Calculated properties

compound & space group & case & method & remark & result & expt. \\
\hline
NiSbSn (0001) & R-3m & d_slab = 21.1 Å & DFT-HSE06 & - & theoretical energy gap 0.0 eV & - \\
CaCu2Zn3 & P6/mmm & Ta substituting for Ca, 1 in 6 & DFT-HSE06 & - & density of states within about 0.4 eV of the Fermi energy 0.346 states/eV per atom & - \\
Au2NiPdSn6 (010) & P2_1/c & d_slab = 6.4 Å & DFT-HSE06 & - & theoretical energy gap 0.0 eV & - \\
SiZnZr2 & C2 & - & HSEsol & - & density of states within about 0.4 eV of the Fermi energy 0.466 states/eV per atom & - \\
diindium pentatelluride & P1 & Si-on-In substitution (site 2 of 2), 1 of 8 replaced & HSE06+D3(BJ) & - & ΔE_sub 1.8 eV & - \\
Pb7Se5Te2 & C2/m & Bi-on-Pb substitution (site 1 of 4), 1 of 21 replaced & DFT-HSE06 & doubtful: it includes the strain energy of another functional's geometry & ΔE_sub 1.2 eV & - \\
LaNi4Pd8 & I4/mmm & neutral N interstitial, supercell of 26 atoms & DFT-HSE06 & doubtful: the cells may be in different spin or electronic states, so their differences needn't come from the stated change & M_tot per cell 7.412 Bohr magnetons; maximum spin magnetic moment on a single atom 1.476 Bohr magnetons & - \\
Ca2P3Rh7Sc & I-4m2 & neutral P vacancy defect (4-fold site), supercell of 26 atoms & vdW-DF2 & - & density of states within about 0.4 eV of the Fermi energy 0.666 states/eV per atom & - \\
Ge2LaMgRh & I-4m2 & Ba-on-La substitution, 1 of 5 replaced & DFT-HSE06 & - & ΔE_sub 1.9 eV & - \\
Ba2CaAl2P4 & P-1 & Lu substituting for Ca, 1 in 4 & r2SCAN+SOC & - & ΔE_sub -0.1 eV & - \\
ordered Sr2PCl0.5Br0.5 & P2/m & neutral P vacancy defect (site 1 of 2), relative to the pure elements, supercell of 32 atoms & SevenNet-l3i5 (machine-learned potential) & - & energy of formation 3.1 eV & - \\
CoO6PtSr2 & - & (100) film, around 8 Å in thickness & DFT-r2SCAN & - & density of states within about 0.2 eV of the Fermi energy 0.364 states/eV per atom; spin polarization near the Fermi level -0.46 %; maximum spin magnetic moment on a single atom 2.620 Bohr magnetons & - \\
D019 InNi3 & - & Cu-on-Ni substitution, 1 of 18 replaced & DFT-r2SCAN & doubtful & M_tot per cell 3.612 Bohr magnetons & - \\
CuLiNb2Se6 & R3 & - & DFT-PBEsol & - & ΔH_f -0.6 eV/atom & - \\
Co3Rh (311) & Pm-3m & d_slab = 4.3 Å & DFT-HSE06 & - & work function φ 4.4 eV & - \\
Ag4CuZn5 & P4/mmm & - & PET-MAD-S 1.6 (machine-learned potential) & - & C44 66.26 GPa; Poisson's ratio (Hill) 0.372 & - \\
Ga2Al & P4/mmm & neutral Ga vacancy, 54-atom cell, Ga-rich & DFT-PBEsol & - & energy of formation 0.5 eV & - \\
Cu2Pd9Zn & P4/mmm & Cd-on-Zn substitution, 1 of 4 replaced & DFT-HSE06 & - & ΔE_sub 0.3 eV & - \\
rubidium pentafluoroantimonate(III) & Cmcm & (001) surface, d_slab = 16.9 Å & DFT-HSE06 & - & surface formation energy 0.2 J/m2 & - \\
Ga2HfTi2 & P4/mbm & - & DFT-PBEsol & - & theoretical energy gap 0.0 eV & - \\
nickel monoselenide & R-3m & - & r2SCAN+D3(BJ) & - & density of states within about 0.4 eV of the Fermi energy 0.739 states/eV per atom & - \\
La2MgPt3Zn4 & P-4m2 & neutral Zn interstitial, relative to the pure elements, supercell of 30 atoms & SOGGA & doubtful: it includes the strain energy of another functional's geometry & energy of formation 0.5 eV & - \\
S3SnZr & Pnma & - & DFT-r2SCAN & - & length of lattice vector a 9.458 angstrom; unit-cell edge length b 3.742 angstrom; cell parameter along the c axis 14.09 angstrom; theoretical density 4.078 g/cm3; ⟨d_NN⟩ 2.568 angstrom; Zr–neighbour distance averaged over the 6 closest atoms 2.575 angstrom & a = 9.188, b = 3.717, c = 13.839 Å (295 K, diffraction, on the paper's own axes), density = 4.302 g/cm³ (orthorhombic, calculated from X-ray cell) \\
Y4SeS7 & P1 & - & DFT-HSE06 & - & average Se nearest-neighbor distance 2.807 angstrom & - \\
Hf2La6Sc & Immm & - & DFT-r2SCAN & - & density of states within about 0.4 eV of the Fermi energy 1.413 states/eV per atom; energy of mixing ΔE_mix (reference states: La2Sc and La2Hf, both in space group Immm) -2.518 meV per atom & - \\
BaSrAs4F16 & C2/m & - & TM & doubtful: it includes the strain energy of another functional's geometry & energy of mixing ΔE_mix (reference states: BaAs2F8 and SrAs2F8, both in space group C2/m) 11.05 meV per atom & - \\
Al8Ca3La & R3m & neutral Al vacancy defect (site 2 of 4), relative to the pure elements, supercell of 48 atoms & r2SCAN+SOC & - & energy of formation 1.5 eV & - \\
CaMg2Zn9 & C2/m & Al-on-Zn substitution (site 2 of 3), 1 of 27 replaced & DFT-PBEsol & - & ΔE_sub 0.2 eV & - \\
ClSe2 & C2/m & Te-on-Se substitution (3-fold site), 1 of 24 replaced & r2SCAN+D3(BJ) & - & ΔE_sub -0.2 eV & - \\
MoNb6 (100) & C2/m & d_slab = 15.3 Å & DFT-PBEsol & - & surface formation energy 2.6 J/m2 & - \\
ordered Mg0.5Zn0.5Se0.125Te0.875 & Pmm2 & - & DFT-PBEsol & doubtful & static relative permittivity 10 & - \\
Rb3S2Se2Ta & Fmm2 & - & AM05 & - & directionally averaged hole effective mass (harmonic mean) 1.420 mₑ & - \\